First-principles data

1. CdI in I4/mmm: HSE06 calculated smallest direct gap 1.23 eV
2. BeAl2O4 in Fd-3m: HSE06 calculated smallest direct gap 8.64 eV [lab value: BeAl2O4 (Pnma): band gap = 9.0 eV (approximate value)]
3. Sc2O2S in P6_3/mmc: HSE06 calculated smallest direct gap 3.79 eV
4. Ba2ZnUO6 in Fm-3m: HSE06 calculated smallest direct gap 3.60 eV
5. Hf2N2S in P-3m1: HSE06 calculated smallest direct gap 3.01 eV
6. delafossite YCuO2 in R-3m: HSE06 calculated smallest direct gap 4.02 eV
7. delafossite CuGaO2: r²SCAN+rVV10 calculated smallest direct gap 2.22 eV [lab value: CuGaO2 (Pna21): band gap = 1.47 eV (powder, diffuse reflectance absorption edge)]
8. Au3NbTe4 in P-43m: HSE06 calculated smallest direct gap 1.76 eV
9. Tl2HfS3 in P21/m: HSE06 calculated smallest direct gap 1.69 eV
10. ZnTaF7 in Imma: HSE06 calculated smallest direct gap 6.80 eV
11. Li2TiO3 in C2/m: HSE06 calculated smallest direct gap 4.76 eV
12. TlZn2TaO6 in R3: HSE06 calculated smallest direct gap 3.54 eV
13. wurtzite BeTe: HSE06 calculated smallest direct gap 3.56 eV [lab value: BeTe (F-43m): smallest direct gap = 4.2 eV]
14. PbTi2O6 in P-31m: HSE06 calculated smallest direct gap 2.90 eV
15. CsKMg(CO3)2 in R-3m: HSE06+D3 calculated smallest direct gap 5.91 eV, density 3.56 g/cc, energy relative to the most stable decomposition products 22 meV/atom
16. NaSrSb in P4/nmm: HSE06 calculated smallest direct gap 1.56 eV